Simulation summary

Calculations on the hafnium tantalum silicide HfTaSi (space group Ima2, #46) with SOGGA yield a cell volume per atom of 16.8 A^3/atom.
With r²SCAN, we obtain for Au3Na2KSbP (space group R3m, #160) (+1.6% (0001) biaxial strain) a cell volume per atom of 25.5 A^3/atom.
With PET-OMAD-S (machine-learned potential), we obtain for the hafnium ruthenium germanide HfRu2Ge (space group Fm-3m, #225) a cell volume per atom of 14.8 A^3/atom.
Calculations on SnCd2GeP4 (space group I-4, #82) with PET-MAD-S 1.6 (machine-learned potential) yield a cell volume per atom of 24.0 A^3/atom.
Calculations on CsBrF2 (space group R-3m) with HSE06 yield a cell volume per atom of 32.2 A^3/atom.
Calculations on AlGaZnS2O2 (space group C2, #5) (-2% (001) biaxial strain) with PBEsol yield a cell volume per atom of 15.8 A^3/atom.
With r²SCAN, we obtain for In4P3Sb (space group Amm2, #38) a cell volume per atom of 28.0 A^3/atom.
Calculations on CGe6Si (space group P3m1, #156) with PET-MAD-S 1.6 (machine-learned potential) yield a cell volume per atom of 19.7 A^3/atom.
With HSE06, we obtain for the lead zinc telluride PbZn2Te3 (space group Imm2, #44) a cell volume per atom of 34.3 A^3/atom.
Calculations on SiGe3S4 (space group Cm) with rVV10 yield a cell volume per atom of 24.1 A^3/atom.
Calculations on GeSi3 (space group Pmma, #51) (-1% [100] uniaxial strain) with SevenNet-l3i5 (machine-learned potential) yield a cell volume per atom of 21.1 A^3/atom.
Calculations on the titanium oxide Ti2O3 (space group C2/m, #12) with PBEsol yield a cell volume per atom of 10.3 A^3/atom. Measurements on Ti2O3 (R-3c) find a volume of 10.44 Å³/atom (diffraction).
Calculations on stannite SnCdCu2S4 (space group I-42m, #121) with LDA yield a cell volume per atom of 20.1 A^3/atom.
Calculations on Rh (space group P63/mmc, #194) with TM yield a cell volume per atom of 13.8 A^3/atom. Experiment gives Rh (Fm-3m) a volume of 13.75 Å³/atom (diffraction).
Calculations on the cesium rubidium cadmium phosphide CsRbCd2P2 (space group P4mm, #99) (-0.8% (001) biaxial strain) with PBEsol0+SOC yield a cell volume per atom of 27.5 A^3/atom.
Calculations on CdAg (space group P4/nmm) with rev-vdW-DF2 yield a cell volume per atom of 19.1 A^3/atom. In the lab, CdAg (Pm-3m) shows a volume of 18.46 Å³/atom (diffraction).